1. MgCN2 (R-3m, no. 166), uniaxial [11-20] strain of -2%: MS1 volume 10.8 Å³/atom
2. monoclinic Ag2CO3, biaxial ε_∥ = -0.75%, (010) plane: r2SCAN meta-GGA volume 12.4 Å³/atom [measured: unstrained Ag2CO3 (P21/m): volume 12.57 Å³/atom (diffraction)]
3. Zn2STe (I-42d, no. 122): GGA-PBEsol volume 23.2 Å³/atom
4. In4NP2As (R3m, no. 160), pressurized to 6 GPa: TM volume 21.8 Å³/atom
5. Sn5Ge2Si3 (R3m): PET-MAD-S 1.6 (machine-learned potential) volume 28.0 Å³/atom
6. PdSb2 (Pnnm): optB86b-vdW volume 24.0 Å³/atom [measured: PdSb2 (Pa-3): volume 22.45 Å³/atom (diffraction)]
7. Pd2Al3Sn (Pn-3m): GGA-PBEsol volume 18.2 Å³/atom
8. aluminum telluride Al2Te5 (I4/m, no. 87): PET-OMAD-S+D3(BJ) (machine-learned potential) volume 28.2 Å³/atom
9. intermetallic HfTiW6 (Cmmm, no. 65): r2SCAN meta-GGA volume 16.3 Å³/atom
10. LaOsGe3 (I4mm): r2SCAN meta-GGA volume 20.2 Å³/atom
11. intermetallic Ta4CuIrAl4 (Amm2, no. 38): PET-OMat-S (machine-learned potential) volume 15.9 Å³/atom
12. intermetallic Au3Ga (Pm-3m, no. 221): r2SCAN meta-GGA volume 17.1 Å³/atom
13. magnesium cadmium zinc oxide MgCdZnO3 (P6_3mc, no. 186): GGA-PBEsol volume 13.2 Å³/atom
14. sodium gallium arsenide NaGaAs (C2/m, no. 12), biaxial ε_∥ = -1%, (001) plane: GGA-PBEsol volume 22.8 Å³/atom
15. scandium telluride Sc2Te3 (C2/c, no. 15): PET-OMAD-S (machine-learned potential) volume 28.6 Å³/atom [measured: Sc2Te3 (Fddd): volume 29.41 Å³/atom (298 K, diffraction)]
16. sodium tin phosphide NaSnP (R3m, no. 160): GGA-PBEsol volume 25.5 Å³/atom